First-principles data

Task: estimate the PBE+D4 result for monoclinic ordered InTe0.5Se0.5 in #8 ([100] axis strained uniaxially by -0.8%).
Answer: energy relative to the unstrained cell 0.303 meV/atom and uniaxial stress, positive in tension -0.376 GPa

Q: What does DFT (PBE) give for orthorhombic ordered Si0.5Sn0.5 in #69?
A: The volume is 29 Å³ per atom.

Q: What does PET-OMat-S (machine-learned potential) give for WIn2B2 in Imm2?
A: The volume is 16 Å³ per atom.

Q: What does vdW-DF-cx give for rhombohedral ordered In1.5Ga0.5O3 in #146?
A: The theoretical smallest direct gap is 1.268 eV.

Q: What does DFT-LDA give for tetragonal Bi2Co2TiZr in #115?
A: The volume is 18 Å³ per atom.

Q: What does PET-MAD-S 1.6 (machine-learned potential) give for tetragonal Ta2Zr in #139 ([001] axis strained uniaxially by +1.5%) (remark: without LO-TO splitting)?
A: The highest zone-center phonon frequency is 143 cm⁻¹.

Task: estimate the WC result for monoclinic FeCl2 in #12 ([010] axis strained uniaxially by +0.5%) (remark: not the ground state).
Answer: largest spin moment on one atom 3.466 μB
Experimentally, unstrained FeCl2 (hexagonal, R-3m) has an ordered moment of 4.4 μB (for Fe, neutron diffraction).

Task: estimate the DFT (PBEsol) result for an isolated sheet of ordered PbS0.5Se0.5 (remark: doubtful).
Answer: electron affinity 3.1 eV

Task: estimate the DFT (PBEsol) result for KCdF3 in Pm-3m (on the lattice of KZnF3).
Answer: Poisson's ratio (Hill average) 0.423

Task: estimate the MACE-MPA-0 (machine-learned potential) result for cubic ordered Na0.75Li0.25Cl in #215.
Answer: longitudinal speed of sound in a polycrystal 3.917 km/s, transverse speed of sound in a polycrystal 1.592 km/s and elastic Debye temperature 176.0 K

Task: estimate the DFT-LDA result for trigonal ordered GaP0.5As0.5 in #156.
Answer: theoretical smallest direct gap 0.775 eV
As measured, GaP0.5As0.5 (alloy, F-43m) has a smallest direct gap of 2.04 eV (polycrystal, 1e+17 carriers per cm³, 300 K, electroreflectance).

Task: estimate the DFT (r2SCAN) result for monoclinic SnIn4Ag5 in #8 (+1% biaxial strain parallel to (010)).
Answer: lattice constant a 19.63 Å, lattice constant b 3.058 Å, lattice constant c 7.269 Å, density 8.510 g/cm³, mean distance to the nearest neighbour 2.918 Å and shortest distance from In to its first shell of neighbours 2.895 Å

Task: estimate the DFT (PBE) result for orthorhombic Au4Mn5Si6 in #71.
Answer: formation energy 0.0 eV per atom

Task: estimate the DFT (PBE) result for rhombohedral WIrLi2O6 in #148.
Answer: formation energy -1.7 eV per atom

Task: estimate the hybrid DFT (HSE06) result for monoclinic SiGe2P4 in #11.
Answer: theoretical band gap 0.2 eV

Task: estimate the DFT (PBE) result for monoclinic Ga4ZnCdO8 in #12 (+0.5% biaxial strain parallel to (001)).
Answer: longest distance from Zn to its first shell of neighbours 2.195 Å and strain normal to the (001) plane -0.390 %

Task: estimate the DFT (r2SCAN) result for alpha-Al (at 9 gigapascals).
Answer: lattice constant a 3.883 Å, density 3.060 g/cm³, mean distance to the nearest neighbour 2.746 Å, shortest distance from Al to its first shell of neighbours 2.746 Å, longest distance from Al to its first shell of neighbours 2.746 Å and change in volume -7.743 %
In experiments on Al (Fm-3m) at ambient pressure, the density is 2.699 g/cm³ (99.996% Al). In experiments on Al (fcc, Fm-3m) at ambient pressure, a = 4.05 Å (298 K, X-ray diffraction).

Q: What does PBE+D3(BJ) give for 1T-TiSe2 in #164?
A: The volume is 21 Å³ per atom.
In the lab, it shows a volume of 21.80 Å³/atom (diffraction).

Task: estimate the rSCAN result for an isolated sheet of SnTaS2Se2.
Answer: density of states within about 0.2 eV of the Fermi level 0.402 states/eV per atom

Task: estimate the DFT (PBE) result for TiTe2 in P63/mmc (on the lattice of MoTe2).
Answer: density of states at the Fermi level 0.663 states/eV per atom

Q: What does r²SCAN+rVV10 give for a sheet of SnSc2Se4?
A: The formation energy is -1.4 eV per atom.

Task: estimate the WC result for tetragonal Ga5Mo2 in #127 (+5.4% shear deformation between [100] and [001]).
Answer: density of states within about 0.4 eV of the Fermi level 0.490 states/eV per atom

Task: estimate the DFT (PBE) result for an isolated sheet of ordered InSe0.75S0.25 (+4% in-plane biaxial strain).
Answer: mean in-plane stress, positive in tension 2.180 N/m

Q: What does rev-vdW-DF2 give for monoclinic ZrBr4 in #13 (-1.5% biaxial strain parallel to (001)) (remark: doubtful: the k-points may have missed a band edge, or a crossing of bands)?
A: The mean electron effective mass is 2.87 electron masses.